Calculated properties

At the PBEsol level, PdNi3Ge2Si2 in Pm (+3% uniaxial strain along [001]) shows an a-axis lattice constant of 5.304 Å, a cell length b of 3.364 Å, a length of lattice vector c of 5.963 Å, a D_calc of 7.554 g/cm³, an average distance from each atom to its closest neighbor of 2.329 Å and a shortest Si nearest-neighbour distance of 2.299 Å.
At the PBEsol level, FeRu in P4/nmm shows a calculated band gap E_g of 0.00 eV.
At the LDA level, orthorhombic CrMnBi2 in Pnnm shows a magnetic moment per atom of 1.45 μ_B/atom.
At the SevenNet-l3i5 (machine-learned potential) level, monoclinic Ga7P4As2Sb in Cm (remark: without LO-TO splitting) shows a highest optical phonon frequency at Γ of 337 cm-1.
At the PBE level, trigonal ordered CdSe0.5Te0.5 in P3m1 (remark: without LO-TO splitting) shows a highest optical phonon frequency at Γ of 164 cm-1.
According to LAK, orthorhombic TiNbSi4 in Amm2 (remark: doubtful: it includes the strain energy of another functional's geometry) has a ΔH_f of -0.37 eV per atom.
At the MACE-MPA-0 (machine-learned potential) level, trigonal ordered Si0.5Ge0.5 in P-3m1 shows a second-order elastic constant C44 of 39.59 GPa, a polycrystalline Poisson's ratio ν (Hill average) of 0.259, an estimated Vickers hardness (empirical correlation) of 6.771 GPa, a v_L (polycrystal) of 5.993 km s⁻¹, an aggregate shear-wave velocity V_S of 3.419 km s⁻¹ and a θ_D from the mean sound velocity of 405.0 K.
At the PBEsol level, rhombohedral NaYbS2 in R-3m (in the unit cell of NaYbSe2) (remark: 4f levels left out) shows a direction-averaged hole mass m_h (harmonic mean) of 0.514 m0.
According to SCAN, hexagonal strontium digallide in P6/mmm (-1.5% axial strain in the [1-100] direction) has a volume per atom of 25.3 Å3/atom.
At the LDA level, trigonal Fe3CoPtNi in P3m1 (under biaxial strain of -0.75% in the (0001) plane) shows a calculated band gap E_g of 0.00 eV.
According to LDA, trigonal VSn2S6 in P-3m1 (at a pressure of 2 GPa) has a volume per atom of 18.8 Å3/atom.
According to PBEsol, rock-salt lithium hydride has an average high-frequency dielectric constant of 4.697, a long-wavelength refractive index n_∞ averaged over polarisation directions of 2.167 and a refractive index difference n_e − n_o of 0.000. In experiments on it, the electronic permittivity is 3.6 (table mostly at 300 K) and the refractive index is 1.9 (prism indices at 436-589 nm extrapolated to infinite wavelength).
At the LDA+U level, monoclinic TiSi2O6 in C2 shows a calculated minimum vertical band gap of 4.321 eV.
According to PBE, orthorhombic ordered SrZr0.5Ti0.5O3 in Pmm2 has a ΔH_f of -3.20 eV per atom.
According to PBE, monoclinic ordered GeSe0.25S0.75 in Pm has a D_calc of 4.489 g/cm³ and an average distance from each atom to its closest neighbor of 2.555 Å.
According to PBE, PbSrHfSnO6 in Pmmm (at 6 GPa) (remark: without LO-TO splitting) has a highest optical phonon frequency at Γ of 823 cm-1.
According to PBEsol, cubic Mg2CdPb in F-43m has a near-Fermi-level density of states (DOS, window half-width ≈ 0.2 eV) of 0.398 states/eV per atom.
At the LAK level, orthorhombic ScAlTa2O8 in Imm2 (remark: doubtful: it includes the strain energy of another functional's geometry) shows a ΔH_f of -3.38 eV per atom.
At the PBEsol level, WMoO6 in Pmm2 (-4.5% biaxial strain in the (001) plane, other dimensions held) (remark: doubtful) shows an energy relative to the unstrained structure of 96.51 meV/atom.
At the r2SCAN level, a nanosheet of SnSb2Se2Te2 (uniaxial Δa/a_0 = +1.6%, with a the shortest lattice vector) (remark: doubtful) shows an EA of 4.37 eV.
According to r2SCAN, monoclinic sodium chromite in C2/m has a shortest Cr nearest-neighbour distance of 2.016 Å and a longest center-to-vertex distance in the Cr coordination polyhedron of 2.017 Å.
At the PET-OMat-S (machine-learned potential) level, trigonal HfSiC2 in P3m1 shows a ΔH_f of -0.12 eV per atom.
According to r2SCAN, tetragonal TiNbRu2 in P4/mmm has a ΔH_f of -0.56 eV per atom.
According to PBE, trigonal BaSr2Sn3O9 in P-3m1 (remark: doubtful) has a direction-averaged hole mass m_h (harmonic mean) of 1.035 m0.
At the PBE level, Ag2AlBZrO6 in R3m (remark: doubtful) shows an average high-frequency dielectric constant of 4.524 and a long-wavelength refractive index n_∞ averaged over polarisation directions of 2.127.
At the r2SCAN+D3(BJ) level, In3GaTe2Se2 in P3m1 shows an a-axis lattice constant of 4.104 Å, a length of lattice vector c of 17.23 Å, a D_calc of 5.466 g/cm³, an average distance from each atom to its closest neighbor of 2.684 Å, a shortest Te nearest-neighbour distance of 2.795 Å and a longest center-to-vertex distance in the Te coordination polyhedron of 2.797 Å.
According to r2SCAN, trigonal Ga2NP in P3m1 has a ΔH_f of -0.31 eV per atom.
At the MACE-MPA-0 (machine-learned potential) level, monoclinic ordered In0.2Ga0.6Al0.2As in C2 (C2 ordering, 40% unlike pairs) shows a volume per atom of 24.8 Å3/atom.
According to PET-OMat-S (machine-learned potential), monoclinic ordered CoPdGe0.5Si1.5 in Pm has an incompressibility of 159 GPa.
At the PBE0@PBE level, monoclinic Li4HfCO6 in C2 (at a pressure of 16 GPa) shows a calculated band gap E_g of 7.17 eV.
At the PBE level, rhombohedral Hf2CN in R-3m (under biaxial strain of -1% in the (0001) plane) shows a calculated band gap E_g of 0.00 eV.
At the PBEsol level, tetragonal PbTiO2Se in P4/mmm shows a volume per atom of 16.1 Å3/atom.